First-principles data

formula & space group & system & theory & calculated band gap [eV] & measured \\
\hline
Pb3MgSnS5 & #107 & - & HSEsol & 0.71 & - \\
Pb2ScTaO6 & #25 & on the lattice of Ba2ScTaO6 & HSE06 hybrid DFT & 3.46 & - \\
ZrSiC2 & #160 & +3.6% biaxial strain in the (0001) plane & HSE06@PBE & 1.99 & - \\
In3GaP4 & #215 & -1.2% uniaxial strain along [110] & GW (G₀W₀@PBE) & 1.35 & In0.75Ga0.25P (P63mc): band gap 1.6 eV (nanostructure, 10 K, photoluminescence assigned to band-to-band emission) \\
ZrTi3O8 & #156 & - & DFT (PBE) & 3.38 & - \\
InGa3S4 & P3m1 & - & DFT (PBEsol) & 1.12 & - \\
V2Ag4GaSi & #166 & - & DFT (PBE) & 0.00 & - \\
ScTaCl8 & P2 & +6.75% shear strain between [010] and [100] & r²SCANh & 3.04 & - \\